Simulation summary

Compound	Symmetry	Case	Functional	Remark	Result	experiment
Ta-Mo compound TaMo6	Fmmm, no. 69	under uniaxial strain of +2% in the [010] direction	EAM (force field)	-	elastic strain energy 5.851 meV per atom; axial stress under uniaxial loading (tensile positive) 5.926 GPa	-
Sr2HfTiO6	I4/m	-1.5% biaxial strain in the (001) plane	DFT (PBEsol)	-	out-of-plane strain normal to (001) 0.962 %	-
cubic ZrO2	Fm-3m	-	LAK	-	K_0 246 GPa	ZrO2 (cubic, Fm-3m): bulk modulus 239 GPa (film, nanostructure, nanocrystalline, 5-10 nm grains, stabilizer-free, derived from indentation, nanoindentation)
GeTi2O6	C2, no. 5	-	DFT (PBE)	-	formation energy from the elements -2.49 eV atom⁻¹	-
antifluorite Li2S	Fm-3m	+3.6% biaxial strain in the (110) plane	DFT-LDA	without LO-TO splitting	maximum zone-center phonon frequency (no LO-TO splitting) 388 1/cm	unstrained Li2S (Fm-3m): highest zone-centre phonon 373 cm⁻¹ (powder, Raman spectroscopy)
sodium bismuth disulfide	R-3m, no. 166	-	r²SCAN+D3(BJ)-ATM	-	theoretical band gap 1.85 eV	NaBiS2 (alloy, Fm-3m): band gap 1.4 eV (nanostructure, optical absorption)
Sc2InGaAl2N6	P1	-	DFT (PBE)	doubtful: it includes the strain energy of another functional's geometry	formation energy from the elements -0.92 eV atom⁻¹	-
cadmium mercury telluride (CdHgTe2)	P-4m2, no. 115	-	r2SCAN meta-GGA	-	theoretical band gap 0.33 eV	-
Nb-Co-Pb compound NbCoPb	F-43m, no. 216	under biaxial strain of +4.5% in the (110) plane, other dimensions fixed	DFT (PBEsol)	-	lowest optical phonon frequency at Γ (imaginary shown as negative) 143.6 1/cm	-
TaVCN	Pmm2, no. 25	under uniaxial strain of +1.5% in the [100] direction	PBE+rVV10L	-	density of states within about 0.2 eV of the Fermi energy 0.675 states/eV per atom	-
barium strontium titanium oxide (Ba2SrTi3O9)	Amm2, no. 38	-	DFT (PBEsol)	-	longest Sr–neighbour distance in the first coordination sphere 2.883 angstrom	-
AuSn8Sb	C222	-	MACE-MPA-0 (machine-learned potential)	-	atomic volume 27.9 A^3/atom	-
tin germanide (SnGe)	F-43m, no. 216	-	DFT (PBE)	-	Fermi-level density of states 0.017 states/eV per atom	-
scandium monoarsenide	Fm-3m, no. 225	at a pressure of 16 GPa	PET-OMat-S (machine-learned potential)	-	atomic volume 17.9 A^3/atom	-
elemental ruthenium	Fm-3m, no. 225	-	GFN1-xTB (tight binding)	-	K_0 213 GPa	Ru (phase not stated): bulk modulus 314.7 GPa (single crystal, 73 K, Reuss value from single-crystal elastic constants)
scandium tantalum gallium arsenide (Sc2Ta2GaAs)	F222, no. 22	-1.6% (010) biaxial strain	PET-MAD-S 1.6 (machine-learned potential)	-	elastic strain energy 6.494 meV per atom; average in-plane stress (tensile positive) -3.696 GPa	-
Al2AsPO8	P222, no. 16	-	PBE+D3(BJ)	-	m_e* 0.67 m_0	-
AlB3N4	P-6m2, no. 187	-	GW (G₀W₀@PBE)	-	theoretical band gap 4.71 eV	-
delafossite CuInO2	R-3m	-1.6% biaxial strain in the (11-20) plane	SevenNet-l3i5 (machine-learned potential)	without LO-TO splitting	maximum zone-center phonon frequency (no LO-TO splitting) 648 1/cm	unstrained CuInO2 (3-layer polytype, R-3m): highest zone-centre phonon 678 cm⁻¹ (powder, Raman)
body-centered cubic nickel	-	-	r2SCAN meta-GGA	-	net magnetization 0.63 μB/atom	Ni (bcc, Im-3m): saturation moment per atom 0.52 μB (film, grown on GaAs(100), thickness up to 3.5 nm)
Ga2NAs	P-4m2	-	PBEsol+D3(BJ)	-	theoretical band gap 0.00 eV	-
indium gallium aluminum oxide (InGa2AlO6)	Cm, no. 8	+0.8% (001) biaxial strain	DFT (PBE)	-	m_e* 0.26 m_0	-
Ge5C3	Cm, no. 8	-	DFT (PBE)	-	density of states within about 0.2 eV of the Fermi energy 0.122 states/eV per atom	-
cubic BaSnO3	Pm-3m	-	DFT (PBE)	-	theoretical band gap 0.43 eV	band gap 3.1 eV (perovskite)
Tl2Na2PBr	P4mm, no. 99	-	MS2	doubtful	hole effective mass m_h* harmonically averaged over directions 0.594 m_0	-
rutile vanadium(IV) oxide	P42/mnm, no. 136	-1.2% (001) biaxial strain	rev-vdW-DF2	-	net magnetization 0.33 μB/atom	-
Lu2Zr2O7 pyrochlore	-	-	HSE06 hybrid DFT	-	theoretical band gap 3.83 eV	-
Ga2Al2N3Sb	Pm, no. 6	-	PBEsol+D3	doubtful: it includes the strain energy of another functional's geometry	formation energy from the elements -0.35 eV atom⁻¹	-
Sn2Ge3Se5	C2/m	+2% biaxial strain in the (001) plane	PET-OMAD-S (machine-learned potential)	-	atomic volume 23.9 A^3/atom	-
yttrium scandium tantalum oxide (YScTa2O8)	P2, no. 3	-	TPSS	-	theoretical band gap 4.30 eV	-
lutetium aluminum tantalum oxide (LuAlTa2O8)	P2, no. 3	-	MACE-MPA-0 (machine-learned potential)	-	lowest optical phonon frequency at Γ (imaginary shown as negative) 84.63 1/cm	-
GeC4	R3m, no. 160	-	GFN1-xTB (tight binding)	-	atomic volume 8.0 A^3/atom	-